RPA@r2SCAN gives Ca4H6BrCl (C2/m) an E_mix (ref. Ca2H3Br and Ca2H3Cl, both P-3m1) of -2.917 meV per atom. DFT-LDA gives NpN (001) (Fm-3m) (14.4 Å thick layer) a magnetic moment per atom of 1.5 Bohr magnetons per atom. HSE06 hybrid DFT predicts that a Nb(Ta) center (site 1 of 3) in a sheet of Ta5S8 (1 of 10 replaced) (remark: doubtful: this k-mesh is coarse for a metal) has a workfunction of 6.1 eV. r2SCAN+D3(BJ)-ATM+SOC gives Ca2Rh (111) (Fm-3m) (7.9 Å thick layer) a surface energy of 0.7 J/m2. r2SCAN meta-GGA gives MgIn2 (10-10) (P-62m) (19.4 Å thick layer) a calculated band gap of 0.0 eV. rVV10 predicts that Sn2TiS4Te2 (C2/m) has a formation energy of -0.5 eV atom⁻¹. DFT (PBEsol) gives Cu11Al (P-62m) (remark: without LO-TO splitting) a maximum zone-center phonon frequency (no LO-TO splitting) of 313 1/cm. WC predicts that LaAg4In8 (C2/m) (remark: doubtful: it includes the strain energy of another functional's geometry) has a formation energy of -0.2 eV atom⁻¹. DFT (PBEsol) gives Y3Pd2Sn3 (10-10) (P-62m) (19.6 Å thick layer) a workfunction of 3.6 eV. BLYP gives a neutral He interstitial in RbC3O3 (C2/m) (28-atom cell) a calculated maximum bandgap in the neighbourhood of the Fermi energy of 2.461 eV and a calculated E_gap (HOMO-LUMO) of 0.922 eV. PET-OMat-S (machine-learned potential) gives Ba2SeTe (110) (P4/mmm) (6.8 Å thick layer) a surface energy of 0.2 J/m2. HSE12s predicts that RaNaAgSiS4 (C2) (remark: doubtful: it includes the strain energy of another functional's geometry) has an E_mix (ref. RaAg2SiS4 and RaNa2SiS4, both I222) of -5.788 meV per atom. DFT (PBEsol) predicts that Zr2Pt2Ga (100) (C2/c) (8.8 Å thick layer) has a surface energy of 2.1 J/m2. r2SCAN meta-GGA predicts that a B(Al) center (site 3 of 3) in InGa4Al3N8 (Cm) (1 of 9 replaced) has an a-axis lattice constant of 11.67 Å, a lattice constant b of 3.168 Å, a c-axis lattice parameter of 11.02 Å, an average distance from the dopant site to its 4 nearest neighbors of 1.673 Å and a relative change in volume per atom of -2.008 %. SOGGA gives the (101) surface of CrN (I4/m) (8.5 Å film) a magnetic moment per atom of 0.4 Bohr magnetons per atom. r2SCAN meta-GGA predicts that CaIr2Zn4 (101) (I4/mmm) (12.3 Å thick layer) has a workfunction of 4.8 eV. DFT (PBEsol) predicts that an Au(Pd) center (next to 8 Pd and 4 W) in WPd7 (I4/mmm) (1 of 28 replaced) (remark: doubtful: it relaxed to a cell whose proportions differ from the given one's by over 8%) has a substitution energy E_sub of 0.7 eV. r2SCAN meta-GGA predicts that Rh14SiGe (Fmm2) has a mean separation ⟨d⟩ between silicon and its 12 closest neighbors of 2.671 Å. PET-OMAD-S (machine-learned potential) gives CaIrGaSn (Cmc21) (remark: without LO-TO splitting) a maximum zone-center phonon frequency (no LO-TO splitting) of 212 1/cm. revTPSS gives NbW3Pt2Al6 (R3m) (remark: doubtful: it includes the strain energy of another functional's geometry) an E_mix (ref. W2PtAl3 and Nb2PtAl3, both R-3m) of -16.40 meV per atom. DFT (PBEsol) gives a Te(I) center (6-fold site) in Cs2SnBrI3 (Immm) (1 of 15 replaced) (remark: doubtful: it relaxed to a cell whose proportions differ from the given one's by over 8%) a calculated maximum bandgap in the neighbourhood of the Fermi energy of 0.593 eV and a calculated E_gap (HOMO-LUMO) of 0.000 eV. DFT (PBEsol) gives LaFe2AlO6 (100) (Imm2) (5.6 Å thick layer) (remark: doubtful) a workfunction of 5.0 eV. r2SCAN meta-GGA predicts that a W(Ni) center in Ni2In3 (P-3m1) (1 of 12 replaced) has an a-axis lattice constant of 4.422 Å, a c-axis lattice parameter of 5.316 Å, an average distance from the dopant site to its 11 nearest neighbors of 2.794 Å and a relative change in volume per atom of 2.311 %. N12-SX predicts that the (100) surface of Ba2CaS3 (Immm) (6.4 Å film) has a calculated lowest direct band-gap energy E_dir of 2.102 eV. HSE06 hybrid DFT predicts that MnCo3 (P-6m2) has a N(E) within ~0.2 eV of E_F of 0.423 states/eV per atom, a spin polarization around the Fermi energy of -54.20 % and a largest local spin magnetic moment μ_spin of 3.428 μ_B. Experimentally, Co0.75Mn0.25 (alloy, Fm-3m) has an ordered moment of 0.6 μB (for Co, average moment). DFT (PBEsol) gives Mg3Pd4Sb (C2/m) a N(E) within ~0.4 eV of E_F of 0.325 states/eV per atom. HSE06 hybrid DFT gives Cd2HgSe3 (Imm2) a calculated maximum bandgap in the neighbourhood of the Fermi energy of 0.913 eV and a calculated E_gap (HOMO-LUMO) of 0.913 eV. HSE06 hybrid DFT gives a neutral Vac(Rh) center (5-fold site) in SrRh6Ge3Si (P-6m2) (33-atom supercell, referenced to the pure elements) (remark: doubtful: it includes the strain energy of another functional's geometry) an E_f of 2.5 eV. HSE06+D3(BJ) gives a Sb(Se) center in AlSeAt (C2/m) (1 of 12 replaced) a calculated maximum bandgap in the neighbourhood of the Fermi energy of 1.893 eV and a calculated E_gap (HOMO-LUMO) of 0.000 eV. HSE06 hybrid DFT predicts that a neutral Cd-on-Zn antisite in CdHg2ZnTe4 (P-4m2) (32-atom cell) has an avg. 1NN radial relaxation around the defect (+ outward, − inward) of 0.130 Å and a max. displacement of host atoms of 0.133 Å. DFT (PBEsol) gives Ba2FeNbO6 (Fm-3m) (remark: not the ground state) a magnetic moment per atom of 0.5 Bohr magnetons per atom. OFR2 predicts that an In(Al) center in YZn2Al2 (I4/mmm) (1 of 10 replaced) has a N(E) within ~0.4 eV of E_F of 0.274 states/eV per atom.